Simulation summary

PtPdAu6 (P4/mmm) by EAM (force field) → elastic constant C44 47.97 GPa
GdCoAgB2 (I-4m2) by PET-OMat-S (machine-learned potential) → elastic constant C44 75.67 GPa, Poisson's ratio (Hill average) 0.303, longitudinal speed of sound in a polycrystal 5.127 km/s, transverse speed of sound in a polycrystal 2.723 km/s, elastic Debye temperature 385.1 K
rocksalt zirconium mononitride (Fm-3m) by PBE → elastic constant C44 122.0 GPa, Poisson's ratio (Hill average) 0.246, longitudinal speed of sound in a polycrystal 7.950 km/s, transverse speed of sound in a polycrystal 4.614 km/s, elastic Debye temperature 665.0 K [lab value: C44 = 138 GPa (295 K, neutron scattering), Poisson's ratio = 0.25, Debye temperature = 515 K (B1, calorimetric, computed per mole of metal atoms only, low-temperature specific heat)]
Sc3In2N5 (I4/mmm) by PET-OMat-S+D3(BJ) (machine-learned potential) → elastic constant C44 124.3 GPa
B2 CoFe (Pm-3m) by RPBE → elastic constant C44 119.8 GPa, largest spin moment on one atom 2.831 μB [lab value: ordered moment = 3 μB (CuZn type, for Fe, ordered state)]
CuCoAl2 (P4/mmm) by PET-OMat-S (machine-learned potential) → elastic constant C44 111.3 GPa, Poisson's ratio (Hill average) 0.296, longitudinal speed of sound in a polycrystal 6.230 km/s, transverse speed of sound in a polycrystal 3.355 km/s, elastic Debye temperature 481.3 K
Co3IrSi4 (R3) by PBEsol → elastic constant C44 105.7 GPa, Poisson's ratio (Hill average) 0.311, longitudinal speed of sound in a polycrystal 6.634 km/s, transverse speed of sound in a polycrystal 3.472 km/s, elastic Debye temperature 515.3 K
WMo2CrN4 (P3m1) by MACE-MPA-0 (machine-learned potential) → elastic constant C44 184.1 GPa, Poisson's ratio (Hill average) 0.302, longitudinal speed of sound in a polycrystal 7.959 km/s, transverse speed of sound in a polycrystal 4.235 km/s, elastic Debye temperature 661.1 K
Cd2SeTe (R3m), in the Hg2SeTe lattice by MACE-MPA-0 (machine-learned potential) → elastic constant C44 10.66 GPa, Poisson's ratio (Hill average) 0.327, longitudinal speed of sound in a polycrystal 3.084 km/s, transverse speed of sound in a polycrystal 1.565 km/s, elastic Debye temperature 161.1 K
CrTeO6 (P4mm) by PET-OMat-S (machine-learned potential) → elastic constant C44 5.58 GPa, Poisson's ratio (Hill average) 0.342
rutile stannic oxide, Imma input geometry by LDA → elastic constant C44 83.50 GPa, energy relative to the rutile structure -0.08 meV/atom [lab value: C44 = 103.1 GPa (cassiterite (rutile structure), 298 K)]
GaAlAsSb (R3m) by PBE+D3(BJ) → elastic constant C44 29.04 GPa, Poisson's ratio (Hill average) 0.259, Vickers hardness (empirical estimate) 4.955 GPa, longitudinal speed of sound in a polycrystal 4.661 km/s, transverse speed of sound in a polycrystal 2.657 km/s, elastic Debye temperature 296.0 K
SrNbO2S (P4/mmm) by MACE-MPA-0 (machine-learned potential) → elastic constant C44 24.37 GPa, Poisson's ratio (Hill average) 0.311, longitudinal speed of sound in a polycrystal 6.231 km/s, transverse speed of sound in a polycrystal 3.266 km/s, elastic Debye temperature 425.8 K
WMo7N8 (P3m1) by MACE-MPA-0 (machine-learned potential) → elastic constant C44 198.9 GPa, Poisson's ratio (Hill average) 0.274, longitudinal speed of sound in a polycrystal 7.905 km/s, transverse speed of sound in a polycrystal 4.410 km/s, elastic Debye temperature 679.9 K
L12 InPt3 by PBE → elastic constant C44 82.17 GPa, Poisson's ratio (Hill average) 0.352, longitudinal speed of sound in a polycrystal 4.025 km/s, transverse speed of sound in a polycrystal 1.922 km/s, elastic Debye temperature 252.3 K [lab value: Debye temperature = 272 K (Cu3Au type, calorimetric, extrapolated to 0 K)]
Hg3ZnTe4 (P-4m2) by Stillinger-Weber (force field) → elastic constant C44 17.55 GPa, Poisson's ratio (Hill average) 0.345, longitudinal speed of sound in a polycrystal 2.938 km/s, transverse speed of sound in a polycrystal 1.428 km/s, elastic Debye temperature 150.0 K
GaAlBP3 (P3m1) by PET-MAD-S 1.6 (machine-learned potential) → elastic constant C44 54.38 GPa
Ge3Sn (P-4m2) by GFN1-xTB (tight binding) → elastic constant C44 25.81 GPa, Poisson's ratio (Hill average) 0.355, Vickers hardness (empirical estimate) 3.245 GPa, longitudinal speed of sound in a polycrystal 4.238 km/s, transverse speed of sound in a polycrystal 2.008 km/s, elastic Debye temperature 226.4 K
Mg2CdZn3O6 (P3m1) by MACE-MPA-0 (machine-learned potential) → elastic constant C44 29.11 GPa
KCuMnS2 (I-4m2) by PBEsol → elastic constant C44 12.41 GPa, largest spin moment on one atom 4.037 μB, Poisson's ratio (Hill average) 0.286, longitudinal speed of sound in a polycrystal 4.202 km/s, transverse speed of sound in a polycrystal 2.300 km/s, elastic Debye temperature 282.4 K
W (Im-3m) by PBEsol → elastic constant C44 152.9 GPa, Poisson's ratio (Hill average) 0.291, longitudinal speed of sound in a polycrystal 5.246 km/s, transverse speed of sound in a polycrystal 2.848 km/s, elastic Debye temperature 377.9 K [lab value: C44 = 160.6 GPa (single crystal), Poisson's ratio = 0.278 (treated as isotropic solid), longitudinal speed of sound = 5200 m/s (typical value), transverse speed of sound = 2.883 km/s (297 K, isotropic average from single-crystal elastic constants), Debye temperature = 310 K (3-layer polytype, calorimetric, fitted where Cm = half of 3R)]
NbW2Mo (P4mm) by PET-OMat-S (machine-learned potential) → elastic constant C44 87.21 GPa, Poisson's ratio (Hill average) 0.322, longitudinal speed of sound in a polycrystal 5.266 km/s, transverse speed of sound in a polycrystal 2.698 km/s, elastic Debye temperature 353.2 K
Ga5Al3Se8 (P3m1) by PET-OMat-S+D3(BJ) (machine-learned potential) → elastic constant C44 8.31 GPa, Poisson's ratio (Hill average) 0.248
Cs4ZnCl6 (Im-3m) by PBE → elastic constant C44 7.61 GPa